Computed values

compound	symmetry	method	result	experiment
C15 Ni<sub>2</sub>Sc	-	r²SCAN+rVV10	lattice constant a 6.826 Å	a = 6.926 Å (diffraction)
LiCu3TiS4	P-43m	revPBE	lattice constant a 5.576 Å	a = 5.506 Å (single crystal, 293 K, single-crystal X-ray diffraction)
zinc-blende copper(I) fluoride	-	PBE+D3	lattice constant a 4.824 Å	-
GdCd<sub>4</sub>O<sub>10</sub>B<sub>3</sub>	No. 8	vdW-DF-cx	lattice constant a 7.919 Å; lattice constant b 15.683 Å; lattice constant c 3.521 Å; cell angle β 99.81 degrees	-
B1 sodium iodide	-	optB86b-vdW	lattice constant a 6.435 Å	a = 6.46 Å (300 K)
wolframite indium niobate	-	DFT (r2SCAN)	lattice constant a 4.858 Å; lattice constant b 5.798 Å; lattice constant c 5.153 Å; cell angle β 91.02 degrees	a = 4.843, b = 5.771, c = 5.149 Å (powder X-ray diffraction at ambient conditions, on the paper's own axes)
iodine monochloride (ICl)	No. 14	LAK	lattice constant a 12.015 Å; lattice constant b 4.460 Å; lattice constant c 11.910 Å; cell angle β 116.62 degrees	-
K3SmGa3B12S12I	P6322	MS2	lattice constant a 12.925 Å; lattice constant c 9.306 Å	a = 12.921, c = 9.318 Å (293 K, diffraction)
Sn<sub>2</sub>ZnSr<sub>2</sub>OS<sub>6</sub>	No. 113	DFT (r2SCAN)	lattice constant a 9.703 Å; lattice constant c 6.368 Å	a = 9.664, c = 6.33 Å (tetragonal)
zinc phosphorus trisulfide (Zn<sub>2</sub>P<sub>2</sub>S<sub>6</sub>)	No. 12	PBE0	lattice constant a 5.980 Å; lattice constant b 10.360 Å; lattice constant c 7.577 Å; cell angle β 105.51 degrees	a = 5.98, b = 10.347, c = 6.806 Å (295 K, powder XRD, on the paper's own axes)
η-AuSn4	Ccce	DFT-PBE	lattice constant a 6.585 Å; lattice constant b 12.047 Å; lattice constant c 6.628 Å	a = 6.516 Å (298 K, Bond X-ray diffractometry, on the paper's own axes)
hexagonal LaBr3	P63/m	LAK	lattice constant a 8.130 Å; lattice constant c 4.582 Å	a = 7.971, c = 4.522 Å
BiAgP<sub>2</sub>Se<sub>6</sub>	No. 148	optB86b-vdW	lattice constant a 6.679 Å; lattice constant c 39.586 Å	a = 6.644, c = 39.636 Å (powder X-ray diffraction)
In<sub>2</sub>Na<sub>2</sub>GeS<sub>6</sub>	No. 9	PBE0	lattice constant a 12.179 Å; lattice constant b 7.986 Å; lattice constant c 12.423 Å; cell angle β 108.46 degrees	a = 12.165, b = 7.821, c = 12.236 Å (single crystal, 293 K, single-crystal X-ray diffraction, on the paper's own axes)
rock-salt barium selenide	No. 225	DFT (r2SCAN)	lattice constant a 6.647 Å	a = 6.59 Å (powder, X-ray diffraction)
δ-TaN	Fm-3m	SCAN	lattice constant a 4.378 Å	a = 4.33 Å (cubic)
ZrSi2	Cmcm	DFT-PBE	lattice constant a 3.702 Å; lattice constant b 14.828 Å; lattice constant c 3.676 Å	a = 3.698, b = 14.761, c = 3.665 Å (X-ray powder diffraction, on the paper's own axes)
V2C	Pbcn	PBE+D3	lattice constant a 4.494 Å; lattice constant b 5.679 Å; lattice constant c 4.974 Å	a = 4.567, b = 5.744, c = 5.026 Å (diffraction, on the paper's own axes)
Ga<sub>2</sub>BaSi<sub>2</sub>O<sub>8</sub>	No. 15	revPBE+D3	lattice constant a 13.568 Å; lattice constant b 13.327 Å; lattice constant c 8.768 Å; cell angle β 100.72 degrees	-
platinum diselenide (PtSe<sub>2</sub>)	No. 164	LAK	lattice constant a 3.764 Å; lattice constant c 5.893 Å	a = 3.724, c = 5.062 Å (trigonal, C6)
CdLi<sub>2</sub>GeS<sub>4</sub>	No. 31	DFT-PBE	lattice constant a 7.838 Å; lattice constant b 6.904 Å; lattice constant c 6.456 Å	a = 7.737, b = 6.85, c = 6.369 Å (single crystal, 295 K, single-crystal X-ray diffraction, on the paper's own axes)
skutterudite cobalt triarsenide	No. 204	revTPSS	lattice constant a 8.164 Å	a = 8.204 Å (skutterudite, 298 K, powder X-ray diffraction)
filled skutterudite Ru<sub>4</sub>CeSb<sub>12</sub>	-	DFT-PBEsol	lattice constant a 9.250 Å	a = 9.266 Å (filled skutterudite)
Cr5Si3	I4/mcm	DFT (r2SCAN)	lattice constant a 9.172 Å; lattice constant c 4.637 Å	a = 9.17, c = 4.636 Å (tetragonal, X-ray diffraction)
Tl<sub>6</sub>SI<sub>4</sub>	No. 128	DFT-PBEsol	lattice constant a 9.054 Å; lattice constant c 9.561 Å	a = 9.176, c = 9.588 Å (293 K, diffraction)
green phase BaSm<sub>2</sub>CuO<sub>5</sub>	-	hybrid DFT (HSE06)	lattice constant a 12.360 Å; lattice constant b 5.746 Å; lattice constant c 7.306 Å	a = 12.405, b = 5.744, c = 7.283 Å (diffraction, on the paper's own axes)
BiTl<sub>2</sub>P<sub>2</sub>S<sub>7</sub>	No. 15	optB88-vdW	lattice constant a 23.281 Å; lattice constant b 6.744 Å; lattice constant c 18.567 Å; cell angle β 120.88 degrees	-
BiSbTeSe<sub>2</sub>	No. 160	r²SCAN+D3	lattice constant a 4.171 Å; lattice constant c 29.808 Å	a = 4.16, c = 29.41 Å (powder XRD of crushed crystals)
hcp Y	P63/mmc	DFT (LDA)	lattice constant a 3.541 Å; lattice constant c 5.511 Å	a = 3.65, c = 5.73 Å (hcp, 298 K)
aluminium trichloride	C2/m	HSE06+D3	lattice constant a 5.890 Å; lattice constant b 10.192 Å; lattice constant c 6.094 Å; cell angle β 108.37 degrees	a = 5.914, b = 10.234, c = 6.148 Å (diffraction structure refinement, on the paper's own axes)
half-Heusler SnPtHf	-	vdW-DF3-opt2	lattice constant a 6.339 Å	a = 6.31 Å (diffraction)
CsAg5Te3	P42/mnm	DFT (r2SCAN)	lattice constant a 14.787 Å; lattice constant c 4.605 Å	a = 14.67, c = 4.6 Å